Simulation summary

With GGA-PBE, we obtain for the NbSiC₂ (112̄0) surface [P6₃mc] (d_slab = 8.0 Å) a calculated band gap of 0.00 eV. Calculations on the (11-20) surface of LiSbO3 [R-3] (5.2 Å film) with HSE yield a calculated band gap of 3.64 eV. Calculations on the NaNO₂ (110) surface [Imm2] (d_slab = 9.1 Å) with revTPSS yield a calculated band gap of 2.78 eV. Experiment gives bulk NaNO2 (Imm2) an optical gap of 3.14 eV (single crystal, 298 K, approximate, optical absorption edge). Calculations on the Li₅Sn₂ (0001) surface [R3̄m] (d_slab = 19.8 Å) with PBE+SOC yield a calculated band gap of 0.00 eV. Calculations on an atomically thin sheet of tetragonal SnO (thickness 1 layer) with PBE+D3 yield a calculated band gap of 2.97 eV. In the lab, SnO (P4/nmm) shows an optical gap of 4.2 eV (nanostructure, 1 layer, electron energy-loss onset). With GGA-PBEsol, we obtain for the (100) surface of TiSiO4 [Cmmm] (12.6 Å film) a calculated band gap of 1.28 eV. Calculations on the rock-salt TaC (001) surface [Fm3̄m] (d_slab = 11.1 Å) with MS2 yield a calculated band gap of 0.00 eV. With AM05, we obtain for SrCo₂As₂ [I4/mmm] a calculated band gap of 0.00 eV.